| crystal | space group | system | theory | remark | result | expt. |
|---|---|---|---|---|---|---|
| CaMgLa<sub>4</sub>Se<sub>6</sub> | P2/m, monoclinic | - | PET-OMat-S (machine-learned potential) | - | bulk elastic modulus 57 GPa | - |
| ordered Cs<sub>2</sub>K<sub>0.5</sub>Na<sub>0.5</sub>As | P-6m2, hexagonal | - | r2SCAN | - | CBM effective mass 0.18 m_e | - |
| Ta4VGe3 | I4/mcm | - | HSE06 | - | D(E) averaged from about 0.4 eV below to about 0.4 eV above E<sub>F</sub> 0.376 states/eV per atom | - |
| CaMg<sub>2</sub>Cu<sub>2</sub> | I4/mmm, tetragonal | neutral copper self-interstitial, 25-atom supercell | optB86b-vdW | - | D(E) averaged from about 0.4 eV below to about 0.4 eV above E<sub>F</sub> 0.471 states/eV per atom | - |
| Mg<sub>4</sub>NbPd<sub>5</sub> | P4/mmm, tetragonal | - | PET-MAD-S 1.6 (machine-learned potential) | - | min. optical phonon freq. at Γ (imag. as negative) 52.88 cm⁻¹ | - |
| Sc<sub>4</sub>AsTe<sub>4</sub> | I4/m, tetragonal | - | r²SCAN+SOC | - | D(E) averaged from about 0.4 eV below to about 0.4 eV above E<sub>F</sub> 0.418 states/eV per atom | - |
| Sc<sub>2</sub>FeCo<sub>3</sub> | - | (10-10)-oriented film, thickness: approx. 8 Å, indexing: ordered cell | PBEsol | - | D(E) averaged from about 0.2 eV below to about 0.2 eV above E<sub>F</sub> 1.212 states/eV per atom; spin polarization ratio near the Fermi energy -48.45 %; highest spin magnetic moment among all atomic sites 2.062 μB | - |
| Mo<sub>3</sub>S<sub>5</sub>Te | - | neutral vacant molybdenum site (next to 6 S) in a sheet, 27-atom supercell | PBEsol | doubtful: the moment doesn't fit the electron count, so bands are partly filled on this k-mesh | calculated width of the largest electronic gap close to E<sub>F</sub> 0.542 eV; calculated HOMO-LUMO gap 0.000 eV | - |
| MgV<sub>2</sub>O<sub>4</sub> | Imma, orthorhombic | substitutional selenium impurity at the oxygen site (next to 2 Mg and 2 V), sublattice concentration 1/16 | HSE03 | - | D(E) averaged from about 0.4 eV below to about 0.4 eV above E<sub>F</sub> 0.000 states/eV per atom; net spin magnetic moment per cell 16 μB; highest spin magnetic moment among all atomic sites 1.719 μB | - |
| NaLiTe(001) surface | Pnma, orthorhombic | 8.3 Å thick film | TASK | - | E<sub>vac</sub> − E<sub>VBM</sub> 4.00 eV | - |
| Fe6Co4PdNi | P4mm | Mn substituting for Co (next to 5 Co and 8 Fe), 25% Mn | HSEsol | - | D(E) averaged from about 0.4 eV below to about 0.4 eV above E<sub>F</sub> 0.316 states/eV per atom; spin polarization ratio near the Fermi energy -32.64 %; net spin magnetic moment per cell 29.25 μB; highest spin magnetic moment among all atomic sites 3.781 μB | - |
| galena (lead sulfide) | - | substitutional tungsten impurity at the lead site, sublattice concentration 1/16 | PBEsol | - | ΔE<sub>sub</sub> 3.22 eV | - |
| LaYAl<sub>2</sub>(110) surface | P4/mmm, tetragonal | 20.6 Å thick film | r²SCAN+rVV10 | - | surface formation energy 1.16 J/m^2 | - |
| Ag<sub>6</sub>ZnO<sub>8</sub> | Fm-3m, cubic | - | PBEsol | - | calculated band gap 0.00 eV | - |
| Sr<sub>2</sub>ZnSb<sub>2</sub> | Cmc2<sub>1</sub>, orthorhombic | - | r²SCAN+D3(BJ)-ATM | - | volume 31.8 Å³ per atom | - |
| Ga<sub>6</sub>AlBP<sub>4</sub>Sb<sub>4</sub> | Cm, monoclinic | - | r2SCAN | - | volume 23.1 Å³ per atom | - |
| FeNi<sub>4</sub> | I4/m, tetragonal | - | PBEsol | - | longitudinal acoustic velocity (polycrystalline average) 6.285 km/s; transverse wave speed c<sub>T</sub> in a polycrystalline solid 3.359 km/s; Debye temperature derived from elastic moduli 509.4 K | - |
| Fe<sub>2</sub>Al(100) surface | I4/mmm, tetragonal | 4.3 Å thick film | r2SCAN | - | surface formation energy 2.28 J/m^2 | - |
| AgSbS<sub>2</sub> (silver antimony sulfide) | P4mm, tetragonal | (100) facet, 11.0 Å thick film | MACE-MPA-0 (machine-learned potential) | - | surface formation energy 0.05 J/m^2 | - |
| ordered Ta<sub>0.75</sub>Nb<sub>0.25</sub>P | Pmm2, orthorhombic | neutral vacant phosphorus site (site 1 of 4), 32-atom supercell | PBEsol | - | D(E) averaged from about 0.4 eV below to about 0.4 eV above E<sub>F</sub> 0.301 states/eV per atom | - |
| Ti<sub>2</sub>C (dititanium carbide) | - | (100)-oriented film, roughly 10 Å in thickness, outermost Ti sites occupied by Ta | LDA | - | work function Φ 3.77 eV | - |
| ordered Hf<sub>0.6</sub>Zr<sub>0.4</sub>S<sub>0.4</sub>Se<sub>1.6</sub> | Cm, monoclinic | 2D sheet, 1-layer | TM | doubtful: it includes the strain energy of another functional's geometry | ΔH<sub>f</sub> -1.40 eV atom⁻¹ | - |
| Co<sub>2</sub>Ni<sub>2</sub>PdPt<sub>5</sub>Cu<sub>6</sub> | P1, triclinic | - | r2SCAN | - | avg. distance from Pd to its 12 NNs 2.697 Å | - |
| PdCuP2O7 | C2 | neutral Kr interstitial, 33-atom cell, from the pure elements | MACE-MPA-0 (machine-learned potential) | not the ground state | E<sub>f</sub> 2.71 eV | - |
| zinc-blende SiGe | F-43m | Na substituting for Si, 1 in 27 | vdW-DF-cx | doubtful | net spin magnetic moment per cell 0.999 μB | - |
| ordered K<sub>0.5</sub>Na<sub>0.5</sub>C | Pnma, orthorhombic | - | HSE06 | - | a 7.385 Å; unit cell dimension b 5.457 Å; lattice constant c 7.671 Å; theoretical density 1.850 g/cm³; mean NN distance 2.039 Å; minimum nearest-neighbour distance 1.253 Å | a = 7.397, b = 5.422, c = 7.737 Å (295 K, powder XRD, on the paper's own axes) |
| Sc<sub>3</sub>Se(001) surface | Cmcm, orthorhombic | 16.9 Å thick film | r²SCAN+D3(BJ)-ATM+SOC | - | D(E) averaged from about 0.2 eV below to about 0.2 eV above E<sub>F</sub> 1.085 states/eV per atom | - |
| Ir<sub>2</sub>CoZn(11-20) surface | R3m, rhombohedral | 8.1 Å thick film | r2SCAN | - | calculated band gap 0.00 eV | - |
| Lu<sub>2</sub>PdPtSi<sub>2</sub> | Pc, monoclinic | - | PBEsol | doubtful: it relaxed to a cell whose proportions differ from the given one's by over 8% | ΔH<sub>f</sub> -1.01 eV atom⁻¹ | - |
| SiSe2 | P21/c | Re substituting for Si (site 2 of 2), 1 in 8 | HSE06+D3(BJ) | doubtful: this method may have relaxed the cell to another structure than the given one | ΔE<sub>sub</sub> 2.57 eV | - |
| TiIrCoAl | P4mm, tetragonal | - | HSE03 | - | D(E) averaged from about 0.2 eV below to about 0.2 eV above E<sub>F</sub> 0.360 states/eV per atom; average Fermi velocity 3.904 10⁵ m/s | - |
| AgAlSiSe4 | I-4 | - | TASK | - | CBM effective mass 0.28 m_e | - |